Crystal & Space group & Case & Functional & Remark & Result & experiment \\
\hline
Ba2NH & P-3m1, trigonal & - & RPA@r²SCAN & - & E_form -0.62 eV atom⁻¹ & - \\
delafossite AgAlO2 & R-3m, rhombohedral & at 12 GPa & LC-ωPBE & - & calculated band gap 8.55 eV & AgAlO2 (R-3m) at ambient pressure: optical gap = 3.6 eV (powder, diffuse reflectance) \\
Al4NP2As & Pm, monoclinic & on the lattice of Ga4NP2As & r²SCAN & - & mean nearest-neighbour (NN) spacing 2.164 Å; mean first-shell distance ⟨R⟩ for the Al site 2.243 Å & - \\
ScAl2Ga2N5 & R3m & - & r²SCAN & - & lowest q = 0 optical phonon frequency ν_opt (minus sign if imaginary) 78.77 cm-1 & - \\
ordered Mg0.4Zn0.6O & R3m, rhombohedral & - & HSE & - & calculated lowest direct band-gap energy E_dir 3.000 eV & Mg0.4Zn0.6O (alloy, wurtzite, P63mc): optical gap = 4.35 eV (film, 298 K, direct-gap plot, excitonic edge, barrier layer, optical transmittance) \\
TaWMo2C4 & Pmm2, orthorhombic & - & HSE12s+SOC & - & calculated band gap 0.00 eV & - \\
ordered In0.75Al0.25P0.5Sb0.5 & Pmm2, orthorhombic & on the lattice of In3AlAs2Sb2 & GGA-PBEsol & without LO-TO splitting & ω_max(Γ) 332 cm-1 & - \\
Sn3AsO4F3 & R3, rhombohedral & - & LDA & - & calculated band gap 3.47 eV & - \\
Sr2AsCl & R-3m, rhombohedral & +3% biaxial strain in the (0001) plane, other dimensions held & GGA-PBEsol & - & lowest q = 0 optical phonon frequency ν_opt (minus sign if imaginary) 61.99 cm-1 & - \\
CsCaLaI6 & P312, trigonal & - & r²SCAN & without LO-TO splitting & ω_max(Γ) 181 cm-1 & - \\
CaSrMgMoO6 & F-43m, cubic & - & r²SCANh & - & calculated lowest direct band-gap energy E_dir 3.297 eV & - \\
La2Co4ZnGe3 & P-4m2, tetragonal & - & optB88-vdW & - & average DOS within approximately ±0.2 eV of the Fermi level 0.968 states/eV per atom & - \\